DFT results

Formula  Symmetry  experiment  Theory  Result
fluorite TiO2  Fm-3m  TiO2 (anatase, I41/amd): smallest direct gap = 3.98 eV (experiment quoted from earlier work)  HSE  calculated lowest direct bandgap 3.247 eV
V2AlO4  Fd-3m  volume = 9.82 Å³/atom (diffraction)  SevenNet-l3i5 (machine-learned potential)  atomic volume 11 Å3/atom